cubic scandium(III) molybdate (Ia-3d, no. 230)
functional: DFT-r2SCAN
volume: 16.6 Å³ per atom

trigonal Ra3Mg2Hg (P-3m1, no. 164)
functional: DFT-PBEsol
volume: 40.4 Å³ per atom

tetragonal La2AcTl (P42/mmc, no. 131)
functional: r2SCAN+rVV10
volume: 33.7 Å³ per atom

tetragonal calcium disulphide (I4/mcm, no. 140)
functional: r2SCAN+D3
volume: 20.5 Å³ per atom

tetragonal LiMgIn2 (I-4m2, no. 119)
functional: DFT-r2SCAN
volume: 21.8 Å³ per atom

Ba5Zr5Ge2S19 (P21)
functional: r2SCAN+rVV10
volume: 24.3 Å³ per atom

cubic YRuGa3 (Pm-3m, no. 221)
functional: DFT-r2SCAN
volume: 17.4 Å³ per atom

tetragonal GaSi2As (I-42d, no. 122)
functional: DFT-r2SCAN
volume: 21.5 Å³ per atom

orthorhombic nickel diantimonide (Pnnm, no. 58)
functional: DFT-r2SCAN
volume: 21.1 Å³ per atom
measured: volume = 20.95 Å³/atom (diffraction)

ThAg2As2 (P63/mmc)
functional: DFT-HSE06
volume: 22.9 Å³ per atom

hexagonal Zr3AsTe3 (P63/m, no. 176)
functional: r2SCAN+rVV10
volume: 28.7 Å³ per atom

monoclinic Ca2AlVO6 (C2/m, no. 12)
functional: DFT-r2SCAN
volume: 10.3 Å³ per atom